crystal; space group; case; theory; remark; result; expt.
orthorhombic barium aluminate (BaAl2O4); #40; (001) biaxial strain, ε = -1%; HSE06+BSE; -; 589 nm refractive index with excitonic contributions included 1.795; unstrained BaAl2O4 (P63): refractive index = 1.683 (at 589 nm)
monoclinic Lu3AcO4Se2; #8; -; r2SCAN+D3(BJ); doubtful: it includes the strain energy of another functional's geometry; formation energy from the elements -3.33 eV atom⁻¹; -
hexagonal Rh3Zn; #187; -; DFT-PBEsol; -; "ab-plane electron-phonon resistivity at 300 K 11.60 μΩ·cm; phonon-induced electrical resistivity in the c direction at 300 K 21.74 μΩ·cm; electron-phonon coupling strength λ 0.347; electronic mean free path ℓ at 300 K 4.955 nm"; -
HfPd; Cmcm; -; DFT-HSE06; doubtful: it includes the strain energy of another functional's geometry; formation energy from the elements -0.79 eV atom⁻¹; formation enthalpy = -134.8 kJ/mol (high-temperature mixing calorimetry at 1400 K)